First-principles data

According to HSE06, GaFe<sub>2</sub>Mn (Fm-3m) (remark: not the ground state) has a net magnetization of 2.57 μB/atom.

At the rVV10 level, HfZrSnS6 (Cm) (+2% biaxial strain in the (001) plane) shows a minimum optical phonon frequency ω<sub>min</sub> at the Γ point (imaginary modes negative) of 48.03 1/cm.

At the PET-OMat-S (machine-learned potential) level, VNbHfN<sub>3</sub> (P312) (remark: without LO-TO splitting) shows a highest-frequency Γ mode without LO–TO splitting of 575 1/cm.

According to PBEsol, TlCaO<sub>6</sub>I (P312) has a minimum optical phonon frequency ω<sub>min</sub> at the Γ point (imaginary modes negative) of 51.28 1/cm, an average electronic part of the relative permittivity of 4.037 and a n<sub>∞</sub> (orientational average) of 2.009.

According to optB86b-vdW+U, Zr<sub>2</sub>LuN<sub>3</sub> (P-3m1) has a D(E) averaged from about 0.2 eV below to about 0.2 eV above E<sub>F</sub> of 0.261 states/eV per atom.

At the HSE06 level, Cu2B2STe2Se (C2) shows a calculated energy gap of 1.75 eV.

According to optB88-vdW, Ga<sub>2</sub>AlAsO<sub>7</sub> (Cm) has a harmonic mean of the directional hole effective masses of 4.015 m₀.

At the PET-MAD-S 1.6 (machine-learned potential) level, mercury selenide (HgSe) (R3m) (remark: without LO-TO splitting) shows a highest-frequency Γ mode without LO–TO splitting of 175 1/cm. Experiment gives HgSe (F-43m) a highest zone-centre phonon of 133 cm⁻¹ (90 K, Raman scattering).

At the r2SCAN+D3(BJ)-ATM level, TaNbCu3Al3 (P4mm) (-1.5% biaxial strain in the (001) plane) shows a mean atomic volume of 14.3 Å3/atom.

According to PBEsol, Cs2ZnSn (Cmcm) has an average electron effective mass of 0.58 m₀.

According to r2SCAN, tin triphosphide (SnP<sub>3</sub>) (Pmm2) (lattice fixed to that of SnAs<sub>3</sub>) (remark: doubtful) has a mean magnitude of the group velocity on the Fermi surface of 4.475 10⁵ m/s.

According to PBEsol, W<sub>4</sub>Ti<sub>5</sub> (P-3m1) has a minimum optical phonon frequency ω<sub>min</sub> at the Γ point (imaginary modes negative) of 52.67 1/cm, a basal-plane ρ<sub>e</sub>-ph at 300 K of 80.74 uOhm cm, a ρ<sub>c</sub> (phonon-limited, 300 K) of 57.33 uOhm cm, a λ<sub>e</sub>-ph of 1.320 and a mean free path of electrons at 300 K of 1.584 nm.

According to PET-MAD-S 1.6 (machine-learned potential), InAl<sub>2</sub>RhMg<sub>2</sub> (C2/m) has a bulk modulus B of 84 GPa.

At the PBEsol level, HfSrF<sub>6</sub> (Fm-3m) (lattice fixed to that of CaHfF<sub>6</sub>) (remark: without LO-TO splitting) shows a highest-frequency Γ mode without LO–TO splitting of 707 1/cm.

According to r2SCAN+SOC, ZnYSr (I4/mmm) has a D(E) averaged from about 0.2 eV below to about 0.2 eV above E<sub>F</sub> of 1.375 states/eV per atom.

According to HSE06, ScLa<sub>2</sub>Si<sub>2</sub> (Immm) has a mean atomic volume of 25.6 Å3/atom.